Simulation summary

When CTiW in P3m1 is calculated with DFT (PBEsol), the bulk modulus is 257 GPa.
When Zn2SSe in P3m1 (-1.5% biaxial strain in the (0001) plane) is calculated with PET-MAD-S 1.6 (machine-learned potential), the energy relative to the unstrained cell is 4.114 meV/atom and the mean in-plane stress, positive in tension is -2.113 GPa.
In experiments on SrCrO4 (P21/c), the volume is 14.26 Å³/atom (diffraction). When SrCrO4 in I41/amd is calculated with MACE-MPA-0 (machine-learned potential), the volume is 16.2 Å³ per atom.
When ClO8Pb2Se2V (P21) at ambient pressure is measured, the volume is 15.75 Å³/atom (293 K, diffraction). We ran DFT (LDA) on ClO$_{8}$Pb$_{2}$Se$_{2}$V in P2$_{1}$ (at p = 6 GPa) and found that its volume is 13.6 Å³ per atom.
When ScBi2FeO6 in R3 is calculated with rSCAN, the largest spin moment on one atom is 4.087 μB.
We ran DFT (PBE) on Li2MnNb3O8 in R3m and found that its largest spin moment on one atom is 3.466 μB.
When Al$_{2}$GaN$_{4}$Y in P3m1 is calculated with PET-OMat-S (machine-learned potential) (remark: without LO-TO splitting), the top optical phonon is 794 cm⁻¹.
When AgInO in Cmme is calculated with DFT (PBEsol), the density is 7.363 g/cm³, the mean distance to the nearest neighbour is 2.151 Å, the lattice constant a is 6.763 Å, the lattice constant b is 8.676 Å, the lattice constant c is 3.669 Å and the mean distance from the Ag site to its 2 nearest neighbours is 2.103 Å.
When B$_{2}$CdSbSc$_{6}$ in P4/mmm (+1.2% [001] uniaxial strain) is calculated with PET-OMAD-S (machine-learned potential), the volume is 19.7 Å³ per atom.
When LiNbO$_{6}$Te in R3 is calculated with DFT (PBE), the mean electron mass is 0.66 electron masses.
We ran PET-OMAD-S (machine-learned potential) on AgCuBr2 in R3m (+2.25% uniaxial strain along [0001]) and found that its energy relative to the unstrained cell is 1.544 meV/atom and its uniaxial stress, positive in tension is 0.913 GPa.
We ran PET-OMat-S (machine-learned potential) on AsB$_{3}$BiSb in P3m1 and found that its bulk modulus is 97 GPa.
We ran DFT (PBEsol) on AgAuI$_{2}$ in R3m and found that its volume is 32.9 Å³ per atom.
When BiNi7O12 in Cm is calculated with DFT (r2SCAN), the largest spin moment on one atom is 1.100 μB.
We ran DFT (PBE) on Ba$_{2}$InO$_{6}$V in P4/mmm and found that its density of states within about 0.2 eV of the Fermi level is 0.085 states/eV per atom.
We ran PET-OMat-S (machine-learned potential) on In4Ga2P3As3 in Cm and found that its lowest optical phonon at the zone centre (negative if imaginary) is 44.19 cm⁻¹.
When WTeS6 in R-3 is calculated with DFT (PBEsol), the density of states within about 0.2 eV of the Fermi level is 0.507 states/eV per atom.
When ordered GeTe$_{0.5}$Se$_{0.5}$ in R3m ((0001) in-plane biaxial strain of -1%) is calculated with DFT (PBEsol), the strain normal to the (0001) plane is 1.045 %.
We ran GW (G₀W₀@PBE) on WO$_{2}$ (tungsten dioxide) in R3m and found that its theoretical smallest direct gap is 2.334 eV.
We ran DFT (PBE) on MgO$_{8}$Sc$_{2}$Si$_{2}$ in P$\bar{3}$c1 and found that its energy of formation is -3.00 eV per atom.
We ran MACE-MPA-0 (machine-learned potential) on ordered WGe$_{0.5}$Si$_{1.5}$ in Amm2 (-2% [100] uniaxial strain) and found that its energy relative to the unstrained cell is 9.287 meV/atom and its uniaxial stress, positive in tension is -10.79 GPa.
When an ultrathin sheet of Se$_{5}$TeW$_{3}$ is calculated with vdW-DF-cx (remark: doubtful), the ionization potential is 5.04 eV.
When AgCoMgSb in Pmn2$_{1}$ is calculated with DFT (PBEsol), the density of states within about 0.2 eV of the Fermi level is 0.596 states/eV per atom and the largest spin moment on one atom is 0.001 μB.
We ran PET-MAD-S 1.6 (machine-learned potential) on Al$_{2}$GaIn$_{2}$P$_{5}$ in R3m and found that its volume is 22.5 Å³ per atom.